formula & symmetry & case & theory & mean atomic volume [Å3/atom] & observed \\
\hline
anatase-type tin dioxide & I41/amd & - & rigid-ion Morse (force field) & 13.2 & SnO2 (P42/mnm): volume = 11.97 Å³/atom (diffraction) \\
rock-salt CdTe & Fm-3m & - & CHGNet 0.3.0 (machine-learned potential) & 28.9 & CdTe (F-43m): volume = 34.01 Å³/atom (diffraction) \\
NbSiC2 & P63mc & - & PET-OMAD-S (machine-learned potential) & 12.2 & - \\
α-titanium & P63/mmc & - & revPBE & 17.7 & volume = 17.66 Å³/atom (diffraction) \\
C6 Ge1 Si1 & P-4m2 & SL with (m, n) = (1, 1) & r2SCAN & 8.3 & - \\
CaBrCl & F-43m & 1 + 1 superlattice & CHGNet 0.3.0 (machine-learned potential) & 28.1 & - \\
Al2 Co2 Nb1 Pt2 Ti1 & Pmmm & SL with (m, n) = (1, 1) & MACE-MPA-0 (machine-learned potential) & 14.2 & - \\
Br2 Cl2 Zr1 & P2 & SL with (m, n) = (2, 2) & PBE+D3(BJ) & 30.3 & - \\
Mg3Zn3SSe5 & Cm & 2 + 2 superlattice & r2SCAN & 23.9 & - \\
Ti4AlInN2 & P-3m1 & 2 + 2 superlattice & PET-MAD-S 1.6 (machine-learned potential) & 13.8 & - \\
V & Im-3m & - & LDA & 12.6 & volume = 13.85 Å³/atom (diffraction) \\
Ge3 Ni4 Si1 & Pm & - & PET-OMat-S (machine-learned potential) & 13.3 & - \\
Al2 Si2 Y1 & P-3m1 & - & PBEsol & 19.6 & volume = 20.06 Å³/atom (diffraction) \\
3R-tungsten diselenide & - & - & PET-OMat-S+D3(BJ) (machine-learned potential) & 20.0 & WSe2 (P63/mmc): volume = 20.15 Å³/atom (diffraction) \\
Ca1 N1 Sr1 & P2/c & SL with (m, n) = (2, 2) & r2SCAN & 27.1 & - \\
C1 F1 Y2 & R-3m & - & PBEsol & 15.7 & - \\
C1 N1 Nb1 Ta1 & P3m1 & SL with (m, n) = (3, 3) & PBEsol & 11.0 & - \\
Al1 Ga2 In1 O6 & R3 & - & LDA & 9.9 & - \\
Cd3 S2 Se1 Te1 Zn1 & Pm & SL with (m, n) = (3, 3) & Stillinger-Weber (force field) & 26.2 & - \\
beta-SrSi2 & I41/amd & - & r2SCAN & 22.8 & volume = 22.63 Å³/atom (diffraction) \\
PbHfO3 & P4mm & - & SevenNet-l3i5 (machine-learned potential) & 14.5 & PbHfO3 (Pbam): volume = 13.97 Å³/atom (diffraction) \\
In4P2SbAs & P-4m2 & 1 + 1 superlattice & PET-MAD-S 1.6+D3(BJ) (machine-learned potential) & 28.1 & - \\
Ag1 Ba1 Bi1 & P63/mmc & - & PET-OMAD-S (machine-learned potential) & 32.1 & volume = 32.17 Å³/atom (293 K, diffraction) \\
Ni2 Pd1 Pt1 Zn4 & Pmmm & SL with (m, n) = (2, 2) & r2SCAN & 12.8 & - \\